* tetragonal ZrAl3: PBE DOS within ~0.2 eV of EF 0.271 states/eV per atom
* trigonal Mo3WS5Se3 in P3m1, trigonal, -0.8% biaxial strain in the (0001) plane: MACE-MPA-0+D3(BJ) (machine-learned potential) volume 18 Å^3/atom
* wurtzite ZnSe, +0.5% uniaxial strain along [0001]: PBE E_strain 0.096 meV per atom, uniaxial stress σ (positive in tension) 0.477 GPa
* orthorhombic Nb2O5 in Pmm2, orthorhombic, -1% biaxial strain in the (010) plane: SevenNet-0 (machine-learned potential) volume 13 Å^3/atom; vs measured: unstrained Nb2O5 (C2/c): volume = 11.91 Å³/atom (diffraction)
* rhombohedral TiCu in R-3m, rhombohedral: EAM (force field) (remark: doubtful: it relaxed to a cell whose proportions differ from the given one's by over 8%) shear modulus (VRH average) 29.02 GPa, Young's modulus (Voigt–Reuss–Hill average) 78.65 GPa, second-order elastic constant C11 159.9 GPa, second-order elastic constant C12 71.05 GPa, second-order elastic constant C13 51.77 GPa, second-order elastic constant C33 147.4 GPa; vs measured: TiCu (amorphous): Young's modulus = 96.7 GPa (293 K)
* hexagonal TaReS2Te2 in P-6m2, hexagonal: PBE+D3(BJ) E_f -0.3 eV atom⁻¹
* Ge2SiN4 in P21/m, +3% biaxial strain in the (001) plane: PBE hole effective mass (harmonic mean over directions) 1.261 m0, average in-plane stress (σxx + σyy)/2 (tensile > 0) 10.22 GPa
* rhombohedral Sn2Ge3Se3Te2 in R3m, rhombohedral, +1.2% uniaxial strain along [010]: PBEsol (remark: doubtful: the gap is so narrow that the bands may be crossed or inverted) calculated direct gap Eg,dir 0.165 eV
* cubic NiAs2 in Fm-3m, cubic: PBE DOS within ~0.2 eV of EF 0.322 states/eV per atom, mean Fermi speed 5.441 10⁵ m/s
* trigonal In6PAs5 in P3m1, trigonal, +1.2% biaxial strain in the (0001) plane: GFN1-xTB (tight binding) volume 28 Å^3/atom
* tetragonal Pd3Ni3Mn2N2 in P4mm, tetragonal, +0.8% uniaxial strain along [001]: PBE volume 13 Å^3/atom
* monoclinic AgCu4Al5 in C2/m, monoclinic: PET-OMat-S (machine-learned potential) minimum optical phonon frequency ω_min at the Γ point (imaginary modes negative) 86.14 cm-1
* CuAlO2 in Pna21, +3% biaxial strain in the (010) plane: PBEsol (remark: doubtful) hole effective mass (harmonic mean over directions) 8.117 m0; vs measured: unstrained CuAlO2 (delafossite 3R, R-3m): hole mass = 0.6 m_e (single crystal, in the basal plane, 300 K, ARPES)
* trigonal Se in P3221, trigonal, +0.8% biaxial strain in the (0001) plane: PBEsol+D3 volume 24 Å^3/atom; vs measured: unstrained Se (P3121): volume = 27.26 Å³/atom (diffraction)
* ScGa2AlO6 in R3: PBEsol bulk modulus B 208 GPa
* trigonal MoSSe in P-3m1, trigonal: HSE06@PBE calculated direct gap Eg,dir 2.126 eV